DFT results

Pd2Ni2AuIn5 [Pm], +2% biaxial strain in the (001) plane, other dimensions held by DFT-PBEsol → mean distance to the nearest neighbour 2.686 Å, shortest distance from Ni to its first shell of neighbours 2.632 Å, longest distance from Ni to its first shell of neighbours 3.156 Å
tetragonal V3PtZn8 [P4/mmm] by DFT-r2SCAN (remark: not the ground state; doubtful: it includes the strain energy of another functional's geometry) → formation energy -0.16 eV/atom
tetragonal SrC2 [I4/mmm], -1.5% uniaxial strain along [110] by DFT-r2SCAN → lowest optical phonon at the zone centre (negative if imaginary) 190.6 cm⁻¹
willemite-II Si3N4 by DFT (LDA) → energy relative to the P31c structure 76.82 meV/atom
tetragonal MgSnN2 [I-42d] by DFT-PBE → volume 14.3 Å³/atom
hexagonal Na2V3S6Te [P-62m] by DFT-r2SCAN → lattice constant a 5.598 Å, lattice constant c 8.335 Å, density 3.808 g/cm³, mean distance to the nearest neighbour 2.447 Å, shortest distance from Te to its first shell of neighbours 2.765 Å, longest distance from Te to its first shell of neighbours 2.765 Å
CuPt-ordered Ga2AsSb [R3m] by DFT-PBE → lattice constant a 4.235 Å, lattice constant c 20.75 Å, density 5.195 g/cm³, mean distance to the nearest neighbour 2.542 Å
hexagonal Mg3BiPAs2 [P-6m2], at 0.5 GPa by DFT-PBE → calculated band gap 0.00 eV
trigonal ordered Ti0.5Zr0.5SSe [P3m1] by PBE+D3(BJ) → density 4.708 g/cm³, mean distance to the nearest neighbour 2.528 Å, lattice constant a 3.562 Å, lattice constant c 11.59 Å, mean distance from the Ti site to its 6 nearest neighbours 2.508 Å
β-quartz SiO2, +1.6% biaxial strain in the (11-20) plane by DFT-PBE → volume 14.2 Å³/atom; vs experiment: unstrained SiO2 (P6222): volume = 13.23 Å³/atom (diffraction)
ZnO [F-43m], +2% biaxial strain in the (111) plane, other dimensions held by HSE06@PBE → calculated smallest direct gap 2.213 eV; vs experiment: unstrained ZnO (zinc blende, F-43m): band gap = 3.27 eV
rhombohedral TaNb2VC3 [R3m] by DFT-PBEsol → density of states within about 0.2 eV of the Fermi level 0.470 states/eV per atom